Calculated properties

Formula & Symmetry & System & Theory & Remark & Result & experiment \\
\hline
trigonal GaB$_{3}$N$_{3}$P & P3m1, #156 & - & HSE06 & - & theoretical largest gap near E$_{F}$ 1.440 eV; theoretical E$_{LUMO}$ − E$_{HOMO}$ 1.440 eV & - \\
orthorhombic KGaSb$_{4}$ & Pnma, #62 & Si atom occupying a Ga lattice site (SiGa), 1 in every 8 substituted & r²SCAN & - & theoretical largest gap near E$_{F}$ 0.357 eV; theoretical E$_{LUMO}$ − E$_{HOMO}$ 0.000 eV & - \\
orthorhombic Bi$_{2}$O$_{3}$ & Pbcn, #60 & Ge atom occupying a Bi lattice site (GeBi), x_Ge = 6.25% & LDA & - & theoretical largest gap near E$_{F}$ 1.798 eV; theoretical E$_{LUMO}$ − E$_{HOMO}$ 0.000 eV & undoped Bi2O3 (P21/c): band gap = 2.9 eV \\
trigonal HgZn$_{2}$S$_{2}$Se & P3m1, #156 & neutral Se monovacancy (VSe) (next to 1 Hg and 3 Zn), cell size N$_{atoms}$ = 36 & PBE0 & - & theoretical largest gap near E$_{F}$ 1.678 eV; theoretical E$_{LUMO}$ − E$_{HOMO}$ 1.678 eV & - \\
β-FeSi$_{2}$ & - & Cd atom occupying a Si lattice site (CdSi) (site 2 of 2), x_Cd = 6.25% & HSE06 & doubtful & theoretical largest gap near E$_{F}$ 0.648 eV; theoretical E$_{LUMO}$ − E$_{HOMO}$ 0.648 eV; total spin moment per cell 2 μ_B; largest on-site spin moment 1.909 μ_B & undoped FeSi2 (β, orthorhombic, Cmce): band gap = 0.87 eV (298 K, direct) \\
orthorhombic SnAl$_{2}$O$_{4}$ & Ama2, #40 & neutral O monovacancy (VO) (site 1 of 3), cell size N$_{atoms}$ = 42 & GAM & - & theoretical largest gap near E$_{F}$ 2.694 eV; theoretical E$_{LUMO}$ − E$_{HOMO}$ 2.694 eV & - \\
rhombohedral Rb$_{2}$KAu$_{3}$Bi$_{2}$ & R-3m, #166 & Te atom occupying a Bi lattice site (TeBi), 1 in every 8 substituted & r2SCAN+rVV10 & - & theoretical largest gap near E$_{F}$ 0.646 eV; theoretical E$_{LUMO}$ − E$_{HOMO}$ 0.000 eV & - \\
tetragonal LaVO$_{4}$ & I4$_{1}$/amd, #141 & W atom occupying a vanadium lattice site ($\mathrm{W_{V}}$), 1 in every 6 substituted & LDA & - & theoretical largest gap near E$_{F}$ 3.063 eV; theoretical E$_{LUMO}$ − E$_{HOMO}$ 0.000 eV & undoped LaVO4 (monoclinic monazite, P21/c): band gap = 3.5 eV (powder) \\
alpha-AgGaO2 & R-3m & Au substituting for Ag, 1 in 7 & TPSSh & - & theoretical largest gap near E$_{F}$ 1.444 eV; theoretical E$_{LUMO}$ − E$_{HOMO}$ 1.444 eV & undoped AgGaO2 (3-layer polytype, R-3m): band gap = 2.5 eV (powder, diffuse reflectance) \\
orthorhombic NbVO$_{5}$ & Pnma, #62 & - & HSE06 & - & theoretical largest gap near E$_{F}$ 3.345 eV; theoretical E$_{LUMO}$ − E$_{HOMO}$ 3.345 eV & - \\
CdHgSTe & I212121 & neutral S vacancy, 32-atom cell & HSE06 & - & theoretical largest gap near E$_{F}$ 1.172 eV; theoretical E$_{LUMO}$ − E$_{HOMO}$ 1.172 eV & - \\
rhombohedral Ga$_{3}$Al$_{3}$B$_{2}$P$_{8}$ & R3m, #160 & N atom occupying a P lattice site (NP) (site 1 of 8), 1 in every 24 substituted & HSE06 & - & theoretical largest gap near E$_{F}$ 1.356 eV; theoretical E$_{LUMO}$ − E$_{HOMO}$ 1.356 eV & - \\
InN & F-43m & Ni substituting for In, 12.5% Ni & HSE06 & - & theoretical largest gap near E$_{F}$ 0.839 eV; theoretical E$_{LUMO}$ − E$_{HOMO}$ 0.839 eV; total spin moment per cell 3 μ_B; largest on-site spin moment 1.939 μ_B & undoped InN (zincblende, F-43m): band gap = 0.61 eV (direct) \\
orthorhombic MgSnO$_{2}$ & Aem2, #39 & - & RS-DDH & - & theoretical largest gap near E$_{F}$ 2.311 eV; theoretical E$_{LUMO}$ − E$_{HOMO}$ 2.311 eV & - \\
tetragonal KTlTe$_{2}$ & I4/mcm, #140 & - & HSE06 & - & theoretical largest gap near E$_{F}$ 0.850 eV; theoretical E$_{LUMO}$ − E$_{HOMO}$ 0.850 eV & - \\
monoclinic ScSbO$_{4}$ & C2/c, #15 & neutral O monovacancy (VO) (next to 2 Sb and 1 Sc), cell size N$_{atoms}$ = 24 & GGA-PBEsol & - & theoretical largest gap near E$_{F}$ 1.928 eV; theoretical E$_{LUMO}$ − E$_{HOMO}$ 1.928 eV & - \\